DFT results

TaV3Te8 (R-3m)
functional: r2SCAN+rVV10
atomic volume: 27.2 Å³ per atom

DyCr2Si2 (I4/mmm)
functional: DFT-r2SCAN
atomic volume: 16.9 Å³ per atom

AlBS$_{3}$ (Cmc2$_{1}$)
functional: r2SCAN+rVV10
atomic volume: 16.7 Å³ per atom

Ag$_{3}$(NO$_{3}$)$_{2}$(SCN) (P-1)
functional: DFT-r2SCAN
atomic volume: 13.8 Å³ per atom
measured: volume 14.09 Å³/atom (293 K, diffraction)

triclinic C10H10N2NaO4ReS2 (P-1, triclinic)
functional: r2SCAN+rVV10
atomic volume: 10.6 Å³ per atom

Ca2YAgSe4 (P2/m)
functional: r2SCAN+rVV10
atomic volume: 24.8 Å³ per atom

Ba$_{4}$Mn$_{3}$O$_{7}$(BO$_{3}$) (Amm2)
functional: r2SCAN+U
atomic volume: 14.0 Å³ per atom

CsAsPo2 (R-3m)
functional: r2SCAN+rVV10
atomic volume: 37.8 Å³ per atom

C11H12AgBrN2 (P-1)
functional: r2SCAN+rVV10
atomic volume: 10.0 Å³ per atom

rhombohedral USc3Tl3Se8 (R-3m)
functional: r2SCAN+rVV10
atomic volume: 27.8 Å³ per atom

LaYZnGa (F-43m)
functional: DFT-r2SCAN
atomic volume: 24.8 Å³ per atom

Na2BiCuF8 (P-1)
functional: r2SCAN+U
atomic volume: 13.2 Å³ per atom

ScPt$_{2}$Zn (P4/mmm)
functional: DFT-r2SCAN
atomic volume: 15.9 Å³ per atom

Sc$_{3}$Zr$_{3}$RuTe$_{2}$ (P-62m)
functional: DFT-r2SCAN
atomic volume: 21.4 Å³ per atom

C$_{19}$H$_{16}$ClNO$_{3}$ (P2$_{1}$)
functional: r2SCAN+rVV10
atomic volume: 9.8 Å³ per atom

LiPu2Nb3N6 (C2/m)
functional: DFT-r2SCAN
atomic volume: 12.0 Å³ per atom

C$_{22}$H$_{30}$NiS$_{4}$ (P-1)
functional: r2SCAN+rVV10
atomic volume: 9.5 Å³ per atom

Sc$_{2}$RuZn (Fm-3m)
functional: DFT-r2SCAN
atomic volume: 17.2 Å³ per atom

HfRuSi (Ima2)
functional: DFT-r2SCAN
atomic volume: 15.5 Å³ per atom

Zr5Co2Pd (I4/mcm)
functional: DFT-r2SCAN
atomic volume: 18.6 Å³ per atom

ScNi$_{5}$ (Cmmm)
functional: DFT-r2SCAN
atomic volume: 11.8 Å³ per atom
measured: ScNi5 (P6/mmm): volume 12.34 Å³/atom (diffraction)

Sr$_{2}$Pt$_{2}$Al (C2/c)
functional: DFT-r2SCAN
atomic volume: 23.8 Å³ per atom

rhombohedral PuLi2RbBr6 (R3)
functional: r2SCAN+rVV10
atomic volume: 29.6 Å³ per atom

K$_{3}$Na$_{2}$InO$_{4}$ (P2$_{1}$/c)
functional: DFT-r2SCAN
atomic volume: 17.6 Å³ per atom